DFT results

PbS2 [Pnnm] / vdW-DF2 / cell volume per atom: 31 Å³ per atom
hexagonal O1 Sr1 [P6_3/mmc], input structure: wurtzite (B4) / WC / cell volume per atom: 20 Å³ per atom [expt.: O1 Sr1 (Fm-3m): volume = 17.01 Å³/atom (diffraction)]
rhombohedral Al1 As1 S1 Zn1 [R3m] / r2SCAN / cell volume per atom: 21 Å³ per atom
cubic Ag1 F6 Se1 [Fm-3m] / PBEsol / cell volume per atom: 18 Å³ per atom
tetragonal Ga2 La3 [I4/mmm], (001) in-plane biaxial strain of +3% / r2SCAN / cell volume per atom: 29 Å³ per atom
CrAu3 [Pm-3m] / AM05 / cell volume per atom: 16 Å³ per atom
monoclinic Ag1 Ba1 Bi1 Se3 [P2_1/m] / r2SCAN / cell volume per atom: 29 Å³ per atom
rhombohedral As2 B2 Ba1 O7 [R32] / AM05 / cell volume per atom: 13 Å³ per atom